CsCu2Br3 in Cmcm was studied in DFT-PBEsol, where its atomic volume equals 29 A^3/atom. In experiments on CsCu2Br3 (Cmcm), the volume is 29.52 Å³/atom (diffraction). Within DFT-PBE, Mg2Co3Ga9 in Cmcm is found to have a largest local spin magnetic moment μ_spin of 0.000 μ_B. Within HSE06@PBE, ordered Hf₀.₂₅Zr₀.₇₅O₂ in No. 65 (at 6 GPa) is found to have a calculated E_gap of 5.5 eV. FeCl₂ in No. 136 (biaxially strained by -1.6% in the (001) plane) was studied in DFT-PBE (remark: not the ground state), where its out-of-plane strain normal to (001) equals 1.454 %. Mg4Ni3Ge in R32 was studied in DFT-PBE, where its formation energy from the elements equals -0.2 eV/atom. ZrTaC₂ in No. 123 was studied in DFT-PBE (remark: doubtful: it includes the strain energy of another functional's geometry), where its energy relative to the R3̄m ordering equals 41.03 meV per atom. Within DFT-PBEsol, SrZnPF in No. 129 (remark: without LO-TO splitting) is found to have a highest Γ-point phonon frequency of 334 cm^-1. Within DFT-PBEsol, La₅Si₃ in No. 140 is found to have a density of states within about 0.4 eV of the Fermi energy of 0.949 states/eV per atom. Within PBE0@PBE, HfSnO₄ in No. 65 (uniaxial strain ε = +0.5% along [001]) is found to have a calculated E_gap of 4.6 eV. GaAl₂P₃ in No. 119 was studied in DFT-r2SCAN, where its polycrystalline transverse sound velocity equals 4.208 km s⁻¹ and its Debye temperature from elastic constants equals 509.4 K. TiWS₃Se in No. 156 was studied in DFT (LDA) (remark: doubtful: it includes the strain energy of another functional's geometry), where its formation energy from the elements equals -1.1 eV/atom. MgI₂O₆ in No. 4 (shear strain of +2.25% between the [010] and [001] directions) was studied in HSE06@PBE, where its calculated E_gap equals 4.8 eV. Within RPBE, cubic perovskite SrZrO₃ (at 5 GPa) (remark: without LO-TO splitting) is found to have a highest Γ-point phonon frequency of 567 cm^-1. Within DFT-PBEsol, Ag₂NiSn in No. 216 is found to have a formation energy from the elements of 0.0 eV/atom. NbWS₄ in No. 187 (uniaxial strain ε = -1% along [112̄0]) was studied in PBE+D3(BJ), where its density of states within about 0.2 eV of the Fermi energy equals 0.418 states/eV per atom, its E(ε) − E(0) equals 1.160 meV per atom and its stress along the uniaxial loading direction (positive for tension) equals -2.008 GPa. Within DFT-PBEsol, PbHgSSe in No. 160 is found to have an electron effective mass m* of 0.22 mₑ.